First-principles data

compound; space group; case; functional; result; experiment
ZnBN; P-3m1, no. 164; -; DFT-r2SCAN; net magnetization 0.00 μ_B/atom; -
Cs2LiVO4; Cmc21; -; G0W0@r2SCAN (with r2SCAN's spin-orbit coupling added); "calculated G0W0+SOC direct band gap 6.84 eV; calculated E_g,dir − E_g (G0W0+SOC) 0.08 eV"; -
MgAu2SnS4; I-42m; -; PBE with spin-orbit coupling; GGA-PBE energy gap with spin-orbit interaction 0.00 eV; -
Nb4C2PS2; R3m, no. 160; -; r2SCAN+rVV10; calculated bandgap energy 0.00 eV; -
Rb2NaTlI6; Fm-3m, no. 225; -; r2SCAN+rVV10; volume 43.4 Å3/atom; -
CaCl2-type PtO2; -; temperature: 300; DFT-r2SCAN; "largest principal value of the r2SCAN BTE lattice thermal conductivity tensor at 300 K 192.20 W/(m K); κ_lat along the lowest-conductivity axis (T = 300 K, r²SCAN) 88.59 W/(m K); κ_L,max/κ_L,min (r2SCAN, 300 K) 2.2; isotopically pure average lattice thermal conductivity at 300 K (r2SCAN, BTE) 129.26 W/(m K); r2SCAN average phonon linewidth-to-frequency ratio at 300 K 0.3 %; coherence fraction κ_C/(κ_P + κ_C) at 300 K from r2SCAN BTE calculations 0.0 %"; -
V2Re2OsSi; Cmmm; -; DFT-r2SCAN; "crystallographic density D_x 14.31 g/cc; atomization energy per atom 6.64 eV atom⁻¹; density of states at the Fermi energy 0.245 per eV per atom"; -
AgI; Cmcm, no. 63; -; DFT-r2SCAN; volume 30.0 Å3/atom; AgI (P6mm): volume 34.45 Å³/atom (diffraction)
Sc2TiN3; P-3m1; -; linear response in PBEsol; electron-phonon coupling constant 0.34; -
AlB2-type NbB2; -; -; time-dependent LDA; main EELS peak energy (TDDFT) 24.5 eV; -
ThSe2; Pnma, no. 62; -; r2SCAN+rVV10, averaged at 300 K; average hole effective mass 0.55 m_0; -
Hg2SnF6; P-1, no. 2; -; r2SCAN+rVV10; calculated E_g^dir 3.09 eV; -
SrLaPt2Sb2; P6_3/mmc, no. 194; -; DFT-r2SCAN; volume 26.5 Å3/atom; -
Ti2B2C; R-3m; -; phonons alone in r2SCAN, at 300 K; electron mean free path λ at 300 K (r2SCAN) 39.9 nm; -
Sr2Sb2O2Se3; C2/c, no. 15; gap: HSE06, wavelength: 589, thickness: 500; r2SCAN with spin-orbit coupling, by independent particles and with the shift to HSE06's gap; "spread in the absorption edge across light polarizations with SOC 0.78 eV; maximum theoretical photovoltaic efficiency of a 500 nm thick absorber layer including spin-orbit coupling 27.9 %; independent-particle electronic dielectric constant ε_∞ with SOC 9.26"; -
TlV3O8; Pc, no. 7; -; DFT-HSE06; calculated bandgap energy 2.87 eV; -